| Formula | Space group | Case | Theory | Remark | Result | measured |
|---|---|---|---|---|---|---|
| CoRu7 | Fm-3m | - | PBEsol | - | N(E) within ~0.2 eV of EF 1.019 states/eV per atom; isotropic shear modulus μ (Hill approximation) 207.8 GPa; Young's modulus (Voigt–Reuss–Hill average) 516.1 GPa; elastic tensor component C11 533.9 GPa; elastic tensor component C12 233.1 GPa; elastic tensor component C44 258.0 GPa | - |
| ordered HgSe0.5Te0.5 | #160 | - | PET-OMat-S (machine-learned potential) | - | volume 33.9 Å3/atom | - |
| cubic BaZrO3 | - | starting from the P4/mbm structure | B3LYP | - | calculated electronic band gap 5.11 eV | band gap 4.76 eV (cubic perovskite, UV-visible transmittance) |
| CrCu2 | #139 | - | MACE-MPA-0 (machine-learned potential) | not the ground state | bulk modulus B 138 GPa | - |
| Zr2BiSb3 | #42 | - | r2SCAN | - | volume 25.0 Å3/atom | - |
| ZrNbSi2Bi2 | P4mm | -1.2% uniaxial strain along [001] | PET-MAD-S 1.6 (machine-learned potential) | - | ΔE vs. the undeformed cell 0.779 meV/atom; σ (uniaxial, tension positive) -1.076 GPa | - |
| B4Al3NAs6 | #160 | - | HSE06 | - | calculated electronic band gap 0.00 eV | - |
| PbCoS2 | #129 | magnetic moments reversed on every other (110) plane | PBEsol | doubtful | net magnetization 0.00 Bohr magnetons per atom | - |
| tetragonal CHN | I4mm | - | PBEsol+D3 | doubtful | directionally averaged hole effective mass (harmonic mean) 3.168 mₑ | - |
| Zr4Pd3Au | #6 | - | MS-PBEl | - | N(E) within ~0.2 eV of EF 0.931 states/eV per atom | - |
| BaCu2SnGe | #107 | +1.2% (001) biaxial strain | optB88-vdW | - | N(E) within ~0.2 eV of EF 0.407 states/eV per atom | - |
| La8P3NS3 | #166 | - | r2SCAN | - | volume 27.4 Å3/atom | - |
| MnCo5Ga2 | I4/mmm | -1% biaxial strain in the (110) plane | PET-OMat-S (machine-learned potential) | - | volume 11.7 Å3/atom | - |
| Ti3Pt12Cu | #123 | - | SevenNet-0 (machine-learned potential) | - | isotropic shear modulus μ (Hill approximation) 52.25 GPa; Young's modulus (Voigt–Reuss–Hill average) 145.6 GPa; elastic tensor component C11 282.1 GPa; elastic tensor component C12 200.0 GPa; elastic tensor component C13 200.0 GPa; elastic tensor component C33 281.4 GPa | - |
| PbGaF5 | C2/c | - | PBEsol | - | median photon energy of the optical transitions 8.704 eV | - |
| C50H56F4N4S2 | P-1 | - | rVV10 | - | formation energy from the elements -0.17 eV atom⁻¹ | - |
| Bi3SbO2S4 | #8 | at a pressure of 3 GPa | PBEsol | doubtful | directionally averaged hole effective mass (harmonic mean) 0.866 mₑ | - |
| Zr3Ni | #223 | - | MACE-MPA-0 (machine-learned potential) | - | volume 19.5 Å3/atom | - |
| La4IrSeS2 | P2/m | -2.4% uniaxial strain along [001] | PET-OMAD-S (machine-learned potential) | - | volume 25.7 Å3/atom | - |
| BaAg2AlSe4 | #23 | - | PET-OMat-S (machine-learned potential) | without LO-TO splitting | highest-frequency Γ mode without LO–TO splitting 334 cm⁻¹ | - |
| AgTi4 | #166 | - | rev-vdW-DF2 | - | calculated electronic band gap 0.00 eV | - |
| Hf5Cd4Al | #123 | +1.5% (001) biaxial strain | PBEsol | - | N(E) within ~0.2 eV of EF 0.893 states/eV per atom; average in-plane stress (σxx + σyy)/2 (tensile > 0) 1.621 GPa | - |
| Al8N4AsP3 | #8 | +0.75% [010] uniaxial strain | r2SCAN | - | calculated smallest direct gap 0.456 eV | - |
| MnRhCu6 | #69 | - | MACE-MPA-0 (machine-learned potential) | - | formation energy from the elements 0.00 eV atom⁻¹ | - |
| NiAs-type NbS | P63/mmc | started as NiAs type | PET-MAD-S 1.6 (machine-learned potential) | - | bulk modulus B 165 GPa | - |
| MnIr3 | Pm-3m | - | OFR2 | - | volume 13.6 Å3/atom | - |
| YSiO | #166 | - | PBEsol | - | polycrystalline shear wave velocity 3.982 km s⁻¹; θD from the mean sound velocity 513.5 K | - |
| Pt2PdSi2 | #127 | - | rMS-RPBEl | doubtful: it includes the strain energy of another functional's geometry | formation energy from the elements -0.54 eV atom⁻¹ | - |
| NbSn2 | P6422 | - | WC | - | N(E) within ~0.2 eV of EF 0.571 states/eV per atom | - |
| TaFe4Hg | #216 | - | SOGGA11 | - | N(E) within ~0.2 eV of EF 0.802 states/eV per atom; spin polarization ratio near the Fermi energy 5.45 %; largest atomic spin magnetic moment 1.724 μ_B | - |
| Fe3PdNi12 | #123 | - | optB88-vdW | - | net magnetization 1.00 Bohr magnetons per atom | - |
| Bi2YS4Cl | C2/m | at 1 GPa | r2SCAN | - | volume 24.2 Å3/atom | - |